In experiments on Tl2Hg3Te4 (C2/c), the optical gap is 0.9 eV (at an unstated temperature). G0W0@r2SCAN predicts that Tl2Hg3Te4 (C2/c) (lattice parameters and atomic positions from r2SCAN+rVV10) has a computed VBM–CBM gap of 1.46 eV.

As measured, ScAlO3 (Pnma) has a shear modulus of 140 GPa (perovskite, isotropic aggregate). optB88-vdW gives ScAlO3 perovskite (Pnma) an effective isotropic shear modulus μ of 122 GPa, a polycrystalline elastic modulus E of 309 GPa, a Poisson's ratio of a randomly oriented polycrystal of 0.261, a C11 of 435 GPa, a C12 of 151 GPa and a C13 of 132 GPa.

In experiments on CrO2 (P42/mnm), the cohesive energy is 5.16 eV per atom. r2SCAN+rVV10 gives rutile CrO2 (P42/mnm) a cohesive energy E_coh of 5.39 eV/atom.

Experiment gives UO2 (Fm-3m) an ordered moment of 1.78 μB (fluorite, single crystal, for U, 5 K, neutron diffraction). revPBE predicts that fluorite UO2 has a spin moment of uranium of 1.69 Bohr magnetons.

Experimentally, Zn3P2 (P42/nmc) has a band gap of 1.5 eV (300 K, direct). r2SCAN0 gives alpha-Zn3P2 (P42/nmc) a computed lowest direct bandgap of 2.04 eV.

HSE06 hybrid DFT predicts that AlOCl (Pmmn) has a computed lowest direct bandgap of 7.47 eV.

r2SCAN-L predicts that ZrGeTe4 (Cmc2_1) has a heat of formation of -0.58 eV/atom.

vdW-DF3-opt2 gives infinite-layer LaNiO2 a C33 of 250 GPa, a C44 of 48.5 GPa and a C66 of 80.8 GPa.

As measured, K2Mo2O7 (P-1) has a static permittivity of 9.8 (ceramic, microwave, cold sintered, 94.1% dense). PBE+U gives K2Mo2O7 (P-1) a total (electronic + ionic) dielectric constant of 12.1.

r2SCAN meta-GGA predicts that KAg2PS4 (I-42m) has a computed lowest direct bandgap of 2.08 eV.

Measurements on GaF3 (R-3c) find a formation enthalpy of -1163 kJ/mol, or -3.0134 eV/atom (hexagonal). r2SCAN meta-GGA predicts that α-GaF3 has a heat of formation of -2.90 eV/atom.

In the lab, CaH2 (Pnma) shows a formation enthalpy of -181 kJ/mol. PBE+D3 predicts that cotunnite-type CaH2 (Pnma) has a heat of formation of -0.65 eV/atom.

In the lab, LaCuOTe (P4/nmm) shows a band gap of 2.31 eV (P4/nmm, 298 K, bulk). B3LYP gives LaCuOTe (P4/nmm) (with r2SCAN cell and atomic positions) a computed lowest direct bandgap of 2.65 eV.

BLYP predicts that CsTmZnTe3 (Cmcm) (remark: 4f levels left out) has a computed VBM–CBM gap of 1.45 eV.

When Sb2O3 (Fd-3m) is measured, a = 11.15 Å (alpha, cubic senarmontite, 300 K, powder neutron diffraction). r2SCANh predicts that alpha-Sb2O3 has an a-axis length of 11.303 angstrom.

Experiment gives Ni2TiSn (Fm-3m) a = 6.095 Å (full-Heusler cubic, powder). RPBE predicts that Ni2TiSn (Fm-3m) has an a-axis length of 6.177 angstrom.